Computed values

Within WC, a sheet of NbHfSe4 (-0.5% uniaxial strain in its plane, at right angles to a shortest lattice vector) (remark: doubtful) is found to have a DOS near EF (about ±0.2 eV) of 0.433 states/eV per atom. Within WC, Fe3Co3S8 in R-3m is found to have a DOS near EF (about ±0.4 eV) of 0.832 states/eV per atom, a spin polarisation of the electronic states near the Fermi level of -23.89 % and a highest spin magnetic moment among all atomic sites of 1.345 μ_B. Within vdW-DF-cx, B1 hafnium nitride (on the lattice of HfC) is found to have a DOS near EF (about ±0.2 eV) of 0.327 states/eV per atom and a mean carrier speed at the Fermi energy of 10.39 10⁵ m/s. rock-salt LaP in Fm-3m (+3% biaxial strain in the (001) plane, other dimensions held) was studied in PBEsol, where its calculated bandgap energy equals 0.00 eV. Within HSE06@PBE, yttrium oxyorthogermanate in C2/c, #15 (+2.4% biaxial strain in the (100) plane) is found to have a calculated bandgap energy of 5.86 eV. Within HSE06@PBE, Zn2SeTe in R3m, #160 is found to have a calculated bandgap energy of 1.40 eV. Experiment gives ZnSe0.5Te0.5 (alloy, F-43m) a band gap of 2.3 eV. ε-iron (+1.5% biaxial strain in the (10-10) plane) was studied in SevenNet-0 (machine-learned potential), where its V/N equals 10.4 Å³/atom. As measured, unstrained Fe (Im-3m) has a volume of 11.64 Å³/atom (10 K, diffraction). NiTiO3 in R3c (+2% biaxial strain in the (0001) plane, other dimensions held) was studied in r²SCAN, where its highest spin magnetic moment among all atomic sites equals 1.620 μ_B, its strain-induced change in total energy equals 10.68 meV per atom and its average in-plane normal stress (+ tensile, − compressive) equals 8.694 GPa. As measured, unstrained NiTiO3 (trigonal, R-3) has an ordered moment of 2.2 μB (for Ni, 4.2 K).